Simulation summary

Task: estimate the r²SCAN result for a (001)-oriented surface of Ru₂Ba₃LiO₉ [Cmcm].
Answer: adsorption energy E_ads of H at the r2SCAN level -1.605 eV, CO adsorption energy (r2SCAN) -0.22 eV and r²SCAN adsorption energy difference ΔE_H − ΔE_CO -1.38 eV

Task: estimate the r²SCAN result for a (110)-oriented surface of Ru₄TaHf₃ [P4/mmm].
Answer: surface formation energy 2.31 J m⁻²

Task: estimate the HSE06 result for TiLa₂O₅ [Cmcm].
Answer: calculated E_g (direct) 4.85 eV, calculated E_g^SOC 4.78 eV, density ρ 5.32 g cm⁻³ and energy above the convex hull of competing phases 26 meV atom⁻¹
Measurements on TiLa2O5 (Pnma) find a density of 5500 kg/m³, or 5.5 g/cm³.

Task: estimate the r²SCAN result for VNaF₆ [C2/m].
Answer: density ρ 2.51 g cm⁻³ and crystal binding energy relative to isolated atoms 4.41 eV/atom

Q: What does r²SCAN give for a (20-21)-oriented surface of GaNb₄C₂ [P6₃/mmc]?
A: The vacuum work function is 4.06 eV.

Task: estimate the r2SCAN+rVV10 result for HgK₆Cl₈ [Fm-3m].
Answer: net spin moment 0.00 μB per atom

Q: What does r²SCAN give for Ta2NiAs [P21/m]?
A: The elastic shear modulus is 101 GPa and the Young's modulus is 263 GPa.

Q: What does PBEsol give for Al₂Pt₃Sr [P6/mmm]?
A: The formation energy is -1.01 eV/atom.

Task: estimate the HSE06 result for UO₂(C₃H₁₂N₂)(SO₄)₂·H₂O [P2/c].
Answer: calculated E_gap 4.40 eV

Q: What does r²SCAN give for Co₄TaTi₅ [P4/mmm] (remark: the magnetic order is undecided)?
A: The maximum magnetic moment on an individual atom is 1.41 μ_B, the net magnetization is 0.27 T, the absolute spin polarisation at the Fermi level is 31 % and the energy of the lowest non-ferromagnetic order relative to the ferromagnetic state is 2 meV per magnetic atom.

Q: What does HSE06 give for SnHg₂SiP₄ [I-4]?
A: The calculated E_gap is 1.17 eV.

Task: estimate the r²SCAN result for dilute-limit Ge incorporation in Ir₂Co [Immm].
Answer: solution energy of Ge on the Ir site -0.10 eV, solution energy of Ge on the Ir site at saturation 0.57 eV and volume change per Ge atom substituting for Ir 0.1 Å3

Q: What does r²SCAN give for Al₁₈Co₈Mn₉Ge [C2/m]?
A: The formation energy is -0.34 eV/atom.

Q: What does r2SCAN+rVV10 give for a (100)-oriented surface of AlZn₅La₂ [Amm2]?
A: The surface formation energy is 1.32 J m⁻².

Q: What does r2SCAN+rVV10 give for L12 Zn₃Nb?
A: The atomic volume is 14.7 A^3/atom.
Experimentally, it has a volume of 15.22 Å³/atom (diffraction).

Q: What does PBEsol give for a (001)-oriented surface of Ni₂Sc₂Si [Immm] (no spin)?
A: The vacuum work function is 2.53 eV.

Task: estimate the r²SCAN result for a (111)-oriented surface of alpha-BiAsO₄.
Answer: surface formation energy 0.45 J m⁻²

Q: What does r2SCANh give for ordered Mg₀.₂₅Zn₀.₇₅Te [I-42m]?
A: The calculated E_g (direct) is 2.53 eV, the calculated E_g^SOC is 2.25 eV, the density ρ is 5.09 g cm⁻³ and the energy above the convex hull of competing phases is 13 meV atom⁻¹.
In the lab, Mg0.25Zn0.75Te (alloy, F-43m) shows a band gap of 2.4 eV (UV-vis-NIR transmittance).

Task: estimate the r²SCAN result for Cu₂GdLiP₂ [P-3m1].
Answer: density ρ 6.46 g cm⁻³, energy above the convex hull of competing phases -46 meV atom⁻¹, crystal binding energy relative to isolated atoms 4.26 eV/atom and total DOS at the Fermi energy 0.05 per eV per atom

Task: estimate the PBEsol result for ZrSc₄Y [Amm2].
Answer: elastic shear modulus 33 GPa and Young's modulus 83 GPa

Q: What does r²SCAN give for BaMg₂P₂O₈ [P-3]?
A: The atomic volume is 15.3 A^3/atom.

Task: estimate the r²SCAN result for Ga₁₁ZnHf₄ [P4mm].
Answer: density ρ 9.64 g cm⁻³, energy above the convex hull of competing phases 12 meV atom⁻¹, crystal binding energy relative to isolated atoms 4.06 eV/atom and total DOS at the Fermi energy 0.21 per eV per atom

Q: What does r²SCAN give for B27-TiB?
A: The calculated E_gap is 0.00 eV.
Measurements on TiB (Pnma) find a band gap of 0 eV (a metal, no gap).

Task: estimate the r²SCAN result for a (001)-oriented surface of Sn₂Mg₆Sr [P4/mmm] (remark: on (001), next to Sn and Sr).
Answer: DFT-r2SCAN reaction barrier for H₂ dissociation from the adsorbed molecular precursor 1.19 eV, dissociative adsorption barrier of gas-phase H₂ (r2SCAN) 1.12 eV, final-state energy for H₂ dissociation onto adjacent sites (r2SCAN) 0.64 eV and transition-state energy E_TS for dissociative adsorption of H₂ (r²SCAN) 1.12 eV